First-principles data

compound & symmetry & case & theory & result & experimental value \\
\hline
Ag8SrBa3Si4S16 & P-42m & - & r2SCAN meta-GGA & r2SCAN-calculated ε_inf 5.75 & - \\
CaMgB4 & Cmmm & - & r2SCAN meta-GGA & theoretical density 2.70 g/cm3; ΔE vs. competing phases 190 meV per atom; crystal binding energy relative to isolated atoms 4.96 eV atom⁻¹; electronic DOS g(EF) 0.21 per eV per atom & - \\
InGaN2 (indium gallium nitride) & Pna21 & - & DD-RSH-CAM with spin-orbit coupling & calculated band gap Eg 1.88 eV & In0.5Ga0.5N (alloy, wurtzite, P63mc): band gap 1.75 eV (film, 295 K, optical absorption) \\
Y2Te3 & R-3m & - & HSE06 hybrid DFT & calculated band gap Eg 1.58 eV & - \\
Zr4Ca2C3O3 & P21/m & - & r2SCAN meta-GGA & V/N 13.1 Å3/atom & - \\
Fe2S3O12 & R-3 & - & r2SCAN meta-GGA & shear modulus μ 35 GPa; Young's modulus (Y) 85 GPa & - \\
MgB2F8 & C2/m & - & r2SCAN+rVV10 & V/N 11.0 Å3/atom & - \\
Sr15BeO32 & Cm & (001) facet & r2SCAN meta-GGA & surface energy γ 0.65 J/m^2 & - \\
V2W7N10 & P4/mbm & - & r2SCAN meta-GGA & net magnetization 0.00 μB per atom & - \\
Al8CuBi22YO48 & Pm & - & r2SCANh & calculated band gap in the presence of spin-orbit coupling 1.65 eV; theoretical density 8.06 g/cm3 & - \\
Ba3Pt2Bi7 & P2/m & (100) surface & r2SCAN+rVV10 & surface energy γ 0.52 J/m^2 & - \\
InSe (indium selenide) & R-3m & - & r2SCAN meta-GGA & formation energy per atom -0.67 eV atom⁻¹ & InSe (phase not stated): formation enthalpy -28.2 kcal/mol, or -0.611 eV/atom (298 K, combustion calorimetry) \\
BaAgS2O8 & C2/m & - & HSE06 hybrid DFT & calculated minimum vertical gap between the valence and conduction bands 2.28 eV & - \\
BaSr3HfSnO7S & C2/m & (001) surface & r2SCAN meta-GGA & surface energy γ 0.55 J/m^2 & - \\
V3TaSiTe4 & Ama2 & - & DFT (PBEsol) & V/N 26.3 Å3/atom & - \\
ZnSiN2 & P41212 & - & r2SCAN meta-GGA & V/N 10.6 Å3/atom & - \\
AgZn2AlSe4 (silver zinc aluminum selenide) & I-42m & - & G0W0 with spin-orbit coupling & calculated band gap Eg 2.44 eV & - \\
Ca3CuAu6Ge4 (calcium copper gold germanide) & Imm2 & neutral copper vacancy (V_Cu), Cu-rich & r2SCAN meta-GGA & defect formation energy 0.60 eV & - \\
LaC9 (lanthanum carbide) & P-3m1 & - & r2SCAN+D4 & formation energy per atom -0.09 eV atom⁻¹ & - \\
Sc3Zr4Pd4 intermetallic & I4/mmm & (001) facet & r2SCAN meta-GGA & workfunction 3.58 eV & - \\
CuLiSiS3 & P42/mnm & - & r2SCAN+rVV10 & theoretical density 2.68 g/cm3; ΔE vs. competing phases 160 meV per atom; crystal binding energy relative to isolated atoms 4.02 eV atom⁻¹ & - \\
Ra2CeOsO6 (radium cerium osmium oxide) & Fm-3m & - & r2SCAN+U & net magnetization 0.00 μB per atom & - \\
Ti3Ru2Ag2 & I4/mmm & - & r2SCAN meta-GGA & V/N 15.7 Å3/atom & - \\
RuIr intermetallic & P-6m2 & - & r2SCAN meta-GGA & V/N 13.8 Å3/atom & - \\